DFT results

MgCdZn2O4 (I-42m, no. 121) | DFT (PBEsol) | bulk modulus: 128 GPa
Ru3Ga (P6_3/mmc, no. 194) | MACE-MPA-0 (machine-learned potential) | bulk modulus: 248 GPa
CaCdZnSb2 (P3m1, no. 156) | PET-MAD-S 1.6 (machine-learned potential) | bulk modulus: 44 GPa
B2 CoFe (Pm-3m) | DFT (PBE) | bulk modulus: 194 GPa; vs observed: bulk modulus = 188 GPa (300 K)